Calculated properties

crystal	symmetry	system	theory	calculated band-gap energy [eV]	measured
β-potassium bismuth sulfide(11-20) surface	-	slab thickness = 6.1 Å	HSE06@PBE	1.36	KBiS2 (R-3m): optical gap = 1.55 eV (at room temperature, by diffuse reflectance, on a powder)
NaCl-type yttrium arsenide(001) surface	-	slab thickness = 14.6 Å	PBE	0.00	-
SiS2 (silicon disulfide)	P4_2/nmc	-	HSE06@PBE	2.62	-
BN (boron nitride)	-	2D sheet	PBEsol	4.65	-